MgGd4Ru (space group F-43m)
functional: PBE+U
volume: 28 Å³ per atom

Ni2Pt3Co2Ru (space group P4mm)
functional: DFT (r2SCAN)
net moment: 0.6 μB per atom

BiAuSe2 (space group P3m1)
functional: DFT-PBE
volume: 32 Å³ per atom

Pb2Cd4S3Se3 (space group P3m1)
functional: DFT-PBEsol
mean electron mass: 0.28 electron masses

Al2W3Nb3 (space group Pmm2)
functional: DFT-PBE
energy of formation: -0.1 eV per atom

Al7InN8 (space group P4/mmm), (001) biaxial strain, ε∥ = +3%, ε⊥ = 0
functional: DFT-PBEsol
hole mass (harmonic mean over directions): 0.462 m_e
energy relative to the unstrained cell: 25.75 meV/atom
mean in-plane stress, positive in tension: 14.27 GPa

AlCoAg2 (space group P4/mmm)
functional: DFT (r2SCAN)
remark: without LO-TO splitting
top optical phonon: 268 cm⁻¹

Cd2NF (space group R-3m), +1.5% uniaxial strain along [0001]
functional: DFT-PBEsol
density of states within about 0.2 eV of the Fermi level: 0.165 states/eV per atom
mean Fermi velocity: 2.327 10⁵ m/s

Sr2RbAsBr2 (space group P-6m2)
functional: DFT-PBEsol
energy of formation: -1.6 eV per atom

SrSi2 (space group P4332)
functional: DFT-PBEsol
energy of formation: -0.4 eV per atom
lab value: SrSi2 (I41/amd): formation enthalpy = -120.9 kJ/mol, or -0.4177 eV/atom (298 K, Knudsen effusion mass spectrometry and weight loss)

Re2Zn (space group I4/mmm)
functional: DFT-PBEsol
calculated band gap: 0.0 eV

SnNiCu (space group I4/mmm)
functional: DFT-PBEsol
remark: without LO-TO splitting
top optical phonon: 258 cm⁻¹

lanthanum(III) oxide (space group R-3c)
functional: DFT-PBE
calculated band gap: 3.8 eV
lab value: La2O3 (P-3m1): band gap = 5.5 eV

Cu2SSe (space group P3m1), -1% biaxial strain in the (0001) plane
functional: DFT (LDA)
density of states within about 0.4 eV of the Fermi level: 0.313 states/eV per atom
energy relative to the unstrained cell: 1.900 meV/atom
mean in-plane stress, positive in tension: -1.774 GPa

In2GaAlAs4 (space group R3m), -0.75% uniaxial strain along [0001]
functional: SevenNet-0 (machine-learned potential)
volume: 27 Å³ per atom

Zn4MgO5 (space group C2/m), +1.5% axial strain in the [001] direction
functional: DFT (r2SCAN)
volume: 10 Å³ per atom

Hf3SiO8 (space group Pmm2)
functional: DFT-PBEsol
remark: doubtful
hole mass (harmonic mean over directions): 1.295 m_e

SnPbO2 (space group P4/nmm), +1.6% (001) biaxial strain
functional: PBE+D3(BJ)
volume: 19 Å³ per atom

Pb6SeS5 (space group C2/m), -0.75% biaxial strain in the (010) plane
functional: DFT-PBE
calculated smallest direct gap: 0.441 eV

AlInCu2O4 (space group P-3m1), +0.8% (0001) biaxial strain
functional: SevenNet-0+D3(BJ) (machine-learned potential)
energy relative to the unstrained cell: 0.946 meV/atom
mean in-plane stress, positive in tension: 1.577 GPa

InKS2 (space group R-3m), (0001) biaxial strain, ε∥ = +1.5%, ε⊥ = 0
functional: DFT-PBE
hole mass (harmonic mean over directions): 0.707 m_e

CrNbTa2N4 (space group P3m1), -0.75% (11-20) biaxial strain
functional: DFT-PBE
lattice constant a: 3.139 Å
lattice constant c: 11.51 Å
density: 9.439 g/cm³
mean distance to the nearest neighbour: 1.948 Å
shortest distance from Cr to its first shell of neighbours: 1.864 Å
longest distance from Cr to its first shell of neighbours: 1.935 Å

rock-salt strontium telluride (space group Fm-3m), (001) biaxial strain, ε∥ = +1.6%, ε⊥ = 0
functional: DFT-PBE
lowest optical phonon at the zone centre (negative if imaginary): 108.1 cm⁻¹

NbScS4 (space group I-4)
functional: MACE-MPA-0 (machine-learned potential)
shear modulus (Hill average): 8.99 GPa
Young's modulus (Hill average): 21.91 GPa
elastic constant C11: 21.48 GPa
elastic constant C12: 4.83 GPa
elastic constant C13: 9.47 GPa
elastic constant C33: 29.84 GPa